When Al_{Ti} in ordered Hf0.5Ti0.5O2 [P2/c, monoclinic] (at the chemical potential limit most favorable to the defect) is calculated with r²SCAN with HSE06 band edges, the formation energy with Fermi level at valence band top (charge +1) is 1.02 eV, the formation energy with Fermi level at valence band top (charge 0) is 1.77 eV and the formation energy with Fermi level at valence band top (charge -1) is 2.74 eV.

We ran HSE06 on V_{O} in benitoite-type KMgP3O9 (crystallographic site 12l, atomic coordinates 0.07, 0.41, 0.12) (remark: further charges may be stable) and found that its transition level above valence band (+2/+1) is 1.50 eV, its transition level below conduction band (+2/+1) is 5.51 eV, its transition level above valence band (+1/0) is 1.62 eV and its transition level below conduction band (+1/0) is 5.40 eV.

When Mg_{Ga} in chalcopyrite-ordered In0.5Ga0.5As is calculated with HSE06, the transition level above valence band (0/-1) is 0.02 eV and the transition level below conduction band (0/-1) is 0.84 eV.

When Cu1 Te1 [P4/nmm, tetragonal] is calculated with r²SCAN+rVV10, the formation energy is -0.1 eV/atom. In the lab, Cu1 Te1 (Pmmn) shows a formation enthalpy of -23.19 kJ/mol (powder, 298 K, high-speed emf).

When V_{Si} in Cu1 In1 S4 Si1 [I-4, tetragonal] is calculated with r²SCAN with HSE06 band edges (remark: further charges may be stable), the transition level above valence band (+2/+1) is 0.23 eV, the transition level below conduction band (+2/+1) is 2.49 eV, the transition level above valence band (+1/0) is 0.64 eV, the transition level below conduction band (+1/0) is 2.08 eV, the transition level above valence band (0/-2) is 1.82 eV and the transition level below conduction band (0/-2) is 0.90 eV.

When C_{N} in Ca4 N4 Si1 [P2_1/c, monoclinic] (4e Wyckoff site, (x, y, z) = (0.4, 0.53, 0.6)) is calculated with r²SCAN with HSE06 band edges (remark: further charges may be stable), the transition level above valence band (+3/+2) is 0.12 eV, the transition level below conduction band (+3/+2) is 2.35 eV, the transition level above valence band (+2/0) is 0.66 eV, the transition level below conduction band (+2/0) is 1.80 eV, the transition level above valence band (0/-1) is 1.70 eV and the transition level below conduction band (0/-1) is 0.76 eV.

When the (10-11) surface of hexagonal FeInO3 [P63/mmc] (ending in half a plane of In over 2 O) is calculated with r²SCAN+U, the moment within spheres of topmost atoms (Fe) is 3.67 μB.

When the (001) facet of F6 Mn2 Zn1 [P4_2/mnm, tetragonal] (ZnF2-terminated, with MnF2 beneath, from the bulk band edges) is calculated with HSE06, the electron affinity is 2.2 eV.